Mn2F5 (P-1, no. 2) | r2SCAN+U | volume 12.5 Å³/atom
TiNbHg8 (Pm-3m, no. 221) | DFT-r2SCAN | volume 28.2 Å³/atom
RaTi2As2O (P4/mmm) | DFT-r2SCAN | volume 20.8 Å³/atom
K3Sb7 (P63mc, no. 186) | DFT-r2SCAN | volume 53.7 Å³/atom
BaCuSF (barium copper sulfur fluoride) (P4/nmm, no. 129) | r2SCANh | volume 19.0 Å³/atom
KAgZnTe2 (I-4m2, no. 119) | r2SCAN+rVV10 | volume 28.6 Å³/atom
LuIr3 (Pm-3m) | DFT-PBE | volume 16.2 Å³/atom
tetragonal Mn3Ge (I4/mmm) | DFT-PBE | volume 12.4 Å³/atom
SBr2 (sulfur dibromide) (I-42d, no. 122) | r2SCAN+rVV10 | volume 30.0 Å³/atom
FeTe3I2 (Cmcm, no. 63) | DFT-r2SCAN | volume 41.4 Å³/atom
KCu3S2 (P-3m1, no. 164) | r2SCAN+rVV10 | volume 22.3 Å³/atom; vs expt.: KCu3S2 (C2/m): volume = 18.23 Å³/atom (diffraction)
BaPt2Zn3 (P6/mmm) | DFT-r2SCAN | volume 19.6 Å³/atom
RuInGa (Fdd2) | DFT-r2SCAN | volume 16.3 Å³/atom
BaIr2As2 (I4/mmm, no. 139) | DFT-PBE | volume 21.8 Å³/atom
CsBC2N4 (I-42d, no. 122) | r2SCAN+rVV10 | volume 17.7 Å³/atom
BaC6 (R-3m, no. 166) | DFT-r2SCAN | volume 12.3 Å³/atom